AlB2N3 in P63/mcm was studied in rev-vdW-DF2, where its formation energy per atom equals -1.12 eV atom⁻¹.

Ga2AsBi in P-4m2, #115 (-1.5% biaxial strain in the (110) plane) was studied in GGA-PBE, where its strain energy per atom equals 2.916 meV atom⁻¹ and its mean biaxial stress (tension positive) equals -1.070 GPa.

Within r²SCAN, ordered Sn0.25Si0.25Ge0.5 in P-4m2, #115 (+2.4% uniaxial strain along [001]) is found to have a softest optical mode frequency at q = 0 (negative if unstable) of 52.42 cm-1.

Experimentally, unstrained WMn2Sn (Fm-3m) has a volume of 15.75 Å³/atom (diffraction). Within GGA-PBE, WMn2Sn in Fm-3m, #225 (+2.4% biaxial strain in the (001) plane) is found to have a cell volume per atom of 14.5 Å³/atom.